DFT results

When RbVBr6 (F-43m) is calculated with LDA+U, the volume is 30.0 Å³ per atom.
When NiPt$_{5}$As (P4/mmm) is calculated with r2SCAN+rVV10, the density of states within about 0.4 eV of the Fermi level is 0.826 states/eV per atom and the largest spin moment on one atom is 1.173 μB.
When SeO3 (Cmcm) (at 1 GPa) is calculated with rev-vdW-DF2, the mean electron mass is 0.59 electron masses.
We ran HSE06 hybrid DFT on CdSr$_{2}$H$_{6}$ (I4/mmm) and found that its computed smallest direct gap is 3.062 eV.
When GaCu$_{2}$AgS$_{4}$ (Pmn2$_{1}$) (uniaxially strained by -1% along [001]) is calculated with r2SCAN meta-GGA, the lattice constant a is 7.633 Å, the lattice constant b is 6.430 Å, the lattice constant c is 6.255 Å, the density is 4.683 g/cm³, the mean distance to the nearest neighbour is 2.288 Å and the shortest distance from Ga to its first shell of neighbours is 2.280 Å.
When Ta$_{2}$Mg$_{4}$O$_{9}$ (P321) is calculated with DFT-LDA, the hole mass (harmonic mean over directions) is 1.542 m_e.
When Hg$_{2}$PdRb$_{2}$Cl$_{8}$ (C2/m) is calculated with WC (remark: doubtful), the hole mass (harmonic mean over directions) is 4.859 m_e.
When Al$_{6}$N$_{5}$As (R3) is calculated with GGA-PBEsol, the elastic Debye temperature is 722.2 K.
When VHfS$_{4}$ (C2/m) (in the HfSnS$_{4}$ lattice) is calculated with TM, the density of states within about 0.2 eV of the Fermi level is 0.505 states/eV per atom, the spin polarisation near the Fermi level is 84.95 % and the largest spin moment on one atom is 1.195 μB.
We ran r2SCAN meta-GGA on SnBa$_{2}$SeS$_{6}$ (Pmn2$_{1}$) and found that its mean electron mass is 0.30 electron masses.
We ran r2SCAN meta-GGA on Al$_{2}$MgN (P6$_{3}$/mmc) and found that its density is 2.901 g/cm³, its mean distance to the nearest neighbour is 2.275 Å, its lattice constant a is 2.944 Å, its lattice constant c is 14.07 Å and its mean distance from the Al site to its 3 nearest neighbours is 2.070 Å.
When lead telluride (PbTe) (Pm-3m) (3 GPa) is calculated with DFT-LDA, the density of states within about 0.2 eV of the Fermi level is 0.640 states/eV per atom and the mean Fermi velocity is 7.557 10⁵ m/s.
When Co$_{7}$Rh (Fm-3m) (ε$_{biax}$ = +4.5% in the (001) plane, all other strains zero) is calculated with PBEsol+DMFT, the computed band gap is 0.00 eV.
We ran PET-OMAD-S (machine-learned potential) on AgCd$_{3}$Sc$_{8}$ (C2/m) (+3.38% shear deformation between [010] and [100]) and found that its energy relative to the unstrained cell is 2.275 meV/atom and its shear stress is 0.989 GPa.
We ran GGA-PBEsol on Al$_{2}$NiV$_{2}$B$_{2}$ (Cmmm) (-3% equibiaxial strain in (001)) and found that its density of states within about 0.2 eV of the Fermi level is 0.590 states/eV per atom, its energy relative to the unstrained cell is 23.60 meV/atom and its mean in-plane stress, positive in tension is -12.21 GPa.
When In$_{3}$CuAuCo (P-3m1) is calculated with r2SCAN meta-GGA, the density is 9.486 g/cm³, the mean distance to the nearest neighbour is 2.568 Å, the lattice constant a is 4.184 Å, the lattice constant c is 15.34 Å and the mean distance from the In site to its 6 nearest neighbours is 2.738 Å.
We ran GGA-PBEsol on Mo$_{8}$Ni (I4/mmm) and found that its lowest optical phonon at the zone centre (negative if imaginary) is 76.12 cm⁻¹.
When Ti$_{3}$Te$_{4}$ (R-3) is calculated with r2SCAN meta-GGA, the energy of formation is -0.77 eV per atom.
We ran optB88-vdW on NiMn$_{4}$InSe$_{8}$ (F-43m) (remark: doubtful: it includes the strain energy of another functional's geometry) and found that its energy of formation is -0.40 eV per atom.
When WP (Pnma) is measured, the volume is 14.39 Å³/atom (diffraction). We ran HSE06 hybrid DFT on MnP-type tungsten phosphide and found that its volume is 14.3 Å³ per atom.
We ran HSE06 hybrid DFT on Ni$_{3}$Pd$_{3}$Co$_{2}$ (Pm) and found that its energy of formation is -0.25 eV per atom.
We ran PBEsol+SOC on Co$_{4}$TaTi$_{3}$ (R-3m) and found that its computed band gap is 0.00 eV.
When Ga$_{2}$BeTe$_{4}$ (I-4) (-1% equibiaxial strain in (001)) is calculated with RS-DDH, the computed smallest direct gap is 1.761 eV.
When CH$_{5}$NS$_{2}$ (Pc) (4 GPa) is calculated with DFT-LDA, the computed smallest direct gap is 1.114 eV.